Computed values

## Sc-Rh-Co-In compound ScRhCoIn (#216), (110) surface, film thickness 8.8 Å
HSE results
N(E) within ~0.2 eV of E_F: 0.404 states/eV per atom

## MoPt2-type WPt2, (010) surface, film thickness 7.9 Å
r2SCAN+SOC results
N(E) within ~0.2 eV of E_F: 0.839 states/eV per atom

## SrZn2Sn2 (P21/m), (010) surface, 6.8 Å film
r²SCAN results
remark: doubtful
N(E) within ~0.2 eV of E_F: 0.400 states/eV per atom

## MgLa3Pt2AuIn2 (#38), (010) surface, film thickness 13.2 Å
EV93 results
N(E) within ~0.2 eV of E_F: 0.757 states/eV per atom

## titanium molybdenum sulfide (TiMo2S6) (#8)
r2SCAN+D3(BJ) results
N(E) within ~0.2 eV of E_F: 0.257 states/eV per atom

## Ti2Ru (Cmcm), (010) surface, 13.2 Å film
HISS results
N(E) within ~0.2 eV of E_F: 0.738 states/eV per atom

## Au-In-Sn compound Au3In4Sn2 (#119), (100) surface, film thickness 4.6 Å
r²SCAN results
N(E) within ~0.2 eV of E_F: 0.501 states/eV per atom

## Ba-Pt-Pd-Al compound BaPtPdAl2 (#67), (110) surface, film thickness 6.7 Å
r²SCAN results
remark: doubtful
N(E) within ~0.2 eV of E_F: 0.464 states/eV per atom

## NdSbTe (#129)
r2SCAN+SOC results
remark: doubtful: the run may have ended in a false, metastable or unconverged electronic or spin state
N(E) within ~0.2 eV of E_F: 1.466 states/eV per atom
maximum local spin moment: 2.890 Bohr magnetons
maximum on-site orbital magnetic moment (absolute value): 1.386 Bohr magnetons
experiment: ordered moment = 1.7 μB (for Nd, 1.8 K, neutron powder diffraction)

## Ag-Cu compound AgCu6 (#71), (110) surface, film thickness 6.3 Å
SG4 results
N(E) within ~0.2 eV of E_F: 0.342 states/eV per atom

## Rh3Pt (P63/mmc), (0001) surface, 6.6 Å film
rev-vdW-DF2 results
N(E) within ~0.2 eV of E_F: 1.892 states/eV per atom

## Ir3PtAl4 (P4/mmm), (110) surface, 8.2 Å film
MS-PBEl results
N(E) within ~0.2 eV of E_F: 0.538 states/eV per atom

## yttrium platinum selenide (Y7Pt2Se2) (#44), (010) surface, film thickness 7.5 Å
optB88-vdW results
N(E) within ~0.2 eV of E_F: 1.188 states/eV per atom

## Lu-Pt-Sn compound LuPtSn (#189), (10-10) surface, film thickness 12.8 Å
HSE results
N(E) within ~0.2 eV of E_F: 0.422 states/eV per atom

## Sr-Pt-Zn compound SrPtZn (#194), (11-20) surface, film thickness 6.5 Å
AM05 results
remark: doubtful
N(E) within ~0.2 eV of E_F: 0.387 states/eV per atom

## Pu-Rh compound PuRh3 (#221), (111) surface, film thickness 9.1 Å
GGA-PBEsol results
N(E) within ~0.2 eV of E_F: 4.198 states/eV per atom

## Hf-Zr-Cu compound HfZrCu6 (#148), (11-20) surface, film thickness 7.4 Å
HSE results
N(E) within ~0.2 eV of E_F: 0.338 states/eV per atom

## Ag2CuInS4 (I-4)
DFT-LDA results
N(E) within ~0.2 eV of E_F: 0.711 states/eV per atom

## NiSb2 (Pa-3), (001) surface, 6.2 Å film
GGA-PBEsol results
N(E) within ~0.2 eV of E_F: 0.321 states/eV per atom

## La-In-Ga compound La4InGa2 (#166), (10-11) surface, film thickness 13.4 Å
LDA (VWN) results
N(E) within ~0.2 eV of E_F: 0.946 states/eV per atom

## Pt-Ni-Zn compound PtNiZn3 (#15), (110) surface, film thickness 8.2 Å
GGA-PBEsol results
N(E) within ~0.2 eV of E_F: 0.374 states/eV per atom

## RhAuCuZn (F-43m), (110) surface, 6.4 Å film
r2SCAN+D3(BJ)+SOC results
N(E) within ~0.2 eV of E_F: 0.457 states/eV per atom

## titanium molybdenum carbide (TiMoC) (#160), (11-20) surface, film thickness 4.5 Å
MS-PBEl results
N(E) within ~0.2 eV of E_F: 0.989 states/eV per atom

## Pd-Al-Sn compound Pd6AlSn2 (#189), (10-10) surface, film thickness 12.1 Å
r²SCAN results
N(E) within ~0.2 eV of E_F: 0.335 states/eV per atom